Simulation summary

DFT-r2SCAN predicts that ZrNbN2 in P-6m2 has a DOS near EF (about ±0.2 eV) of 0.385 states/eV per atom and an average band velocity magnitude at EF of 4.228 10⁵ m/s.
Experimentally, Mn3Ge (Pm-3m) has an ordered moment of 0.87 μB (powder, for Mn, saturation magnetisation per Mn). WC gives Mn3Ge in Pm-3m a DOS near EF (about ±0.2 eV) of 1.107 states/eV per atom, a spin polarization near the Fermi level of 62.58 % and a maximum site-projected spin moment of 1.659 μ_B.
DFT (LDA) gives the (11-20) face of InAlNSb in R3m (5.8 Å film) a DOS near EF (about ±0.2 eV) of 0.165 states/eV per atom.
DFT-PBEsol predicts that a 2D slab of Mo2SeTe3 in Pm (1 layer) has a DOS near EF (about ±0.2 eV) of 0.317 states/eV per atom.